First-principles data

ordered Si0.5Sn0.5 (P63/mmc) | HSE06@PBE | computed band gap: 0.8 eV
RuNbN2 (P2/m) | PET-OMat-S (machine-learned potential) | shear modulus (Hill average): 90.50 GPa | Young's modulus (Hill average): 243.1 GPa | Poisson's ratio (Hill average): 0.343 | longitudinal speed of sound in a polycrystal: 6.530 km/s | transverse speed of sound in a polycrystal: 3.194 km/s | elastic Debye temperature: 489.5 K
RuNiCo2 (R3m) | DFT-PBE | formation energy: 0.1 eV per atom
CoPtAl2 (P4/mmm), on the lattice of CoNiAl2 | DFT (LDA) | density of states within about 0.2 eV of the Fermi level: 0.613 states/eV per atom | mean Fermi velocity: 4.048 10⁵ m/s | spin polarisation near the Fermi level: -7.19 % | largest spin moment on one atom: 0.366 μB
α-sodium trioxovanadate(V) (C2/c), (001) in-plane biaxial strain of +2%, no out-of-plane cell relaxation | PET-MAD-S 1.6 (machine-learned potential) | energy relative to the unstrained cell: 2.447 meV/atom | mean in-plane stress, positive in tension: 1.337 GPa
ordered Cd0.5Hg0.5S (P-4m2), under biaxial strain of -1.5% in the (001) plane | GW (G₀W₀@PBE) | computed band gap: 0.7 eV
GaB3P4 (P-43m) | DFT (LDA) | mean electron effective mass: 0.24 electron masses
Ge2VSbTe5 (P3m1), under biaxial strain of -0.8% in the (0001) plane | revPBE | net magnetic moment: 0.2 μB per atom
NbRu3Al2 (Cmmm), +1.2% axial strain in the [001] direction | MACE-MPA-0 (machine-learned potential) | volume: 15 Å³ per atom
Ti3NbO8 (P2/m) | DFT (r2SCAN) | computed band gap: 0.0 eV
Mn2Fe5Ni (Amm2) | revPBE | density of states within about 0.2 eV of the Fermi level: 1.459 states/eV per atom | spin polarisation near the Fermi level: 2.83 % | largest spin moment on one atom: 2.246 μB
HGaO2 (P213) | HSE06@PBE | computed smallest direct gap: 3.975 eV [experimental value: HGaO2 (α, orthorhombic, Pnma): optical gap = 5.27 eV (direct allowed, sol-gel film on quartz annealed at 300 C, UV-VIS absorption)]
Ru7Ir3 (P3m1) | DFT-PBE | formation energy: 0.0 eV per atom
HfNbTi2Si4 (Pmmm) | PET-MAD-S 1.6 (machine-learned potential) (remark: without LO-TO splitting) | highest zone-center phonon frequency: 384 cm⁻¹
CsRbAgInCl6 (F-43m) | DFT-PBEsol | density: 3.920 g/cm³ | mean distance to the nearest neighbour: 2.766 Å | lattice constant a: 10.35 Å | mean distance from the Cl site to its 2 nearest neighbours: 2.587 Å
TaNbW2O8 (Cmm2), under biaxial strain of +1% in the (010) plane | PET-OMat-S (machine-learned potential) (remark: doubtful: it relaxed to a cell whose proportions differ from the given one's by over 8%) | energy relative to the unstrained cell: 3.838 meV/atom | mean in-plane stress, positive in tension: 4.713 GPa
In2GeHfO7 (Cm) | DFT (r2SCAN) (remark: doubtful: it includes the strain energy of another functional's geometry) | formation energy: -2.3 eV per atom
TiTaW2 (P-3m1), -1% axial strain in the [11-20] direction | PET-OMAD-S (machine-learned potential) | volume: 16 Å³ per atom
PbHfO3 (R3m), +2% biaxial strain in the (0001) plane, other dimensions held | hybrid DFT (HSE06) | computed smallest direct gap: 4.138 eV [experimental value: unstrained PbHfO3 (perovskite, Pbam): band gap = 3.4 eV (optical measurement)]
InGa2SbAs2 (P3m1) | optB88-vdW | formation energy: -0.2 eV per atom
Zr2TiMoN4 (I-4m2), under biaxial strain of -1% in the (001) plane | DFT (r2SCAN) | density of states within about 0.2 eV of the Fermi level: 0.546 states/eV per atom | energy relative to the unstrained cell: 4.568 meV/atom | mean in-plane stress, positive in tension: -6.886 GPa
PbSnI4 (R-3m), +1% biaxial strain in the (0001) plane | rev-vdW-DF2 | strain normal to the (0001) plane: -0.921 %
greenockite (cadmium sulphide) | GW (G₀W₀@PBE) | computed smallest direct gap: 1.873 eV [experimental value: band gap = 2.42 eV (bulk)]
InGaAl2N4 (P-42m), (001) in-plane biaxial strain of +1%, no out-of-plane cell relaxation | PET-OMAD-S (machine-learned potential) | energy relative to the unstrained cell: 2.806 meV/atom | mean in-plane stress, positive in tension: 3.692 GPa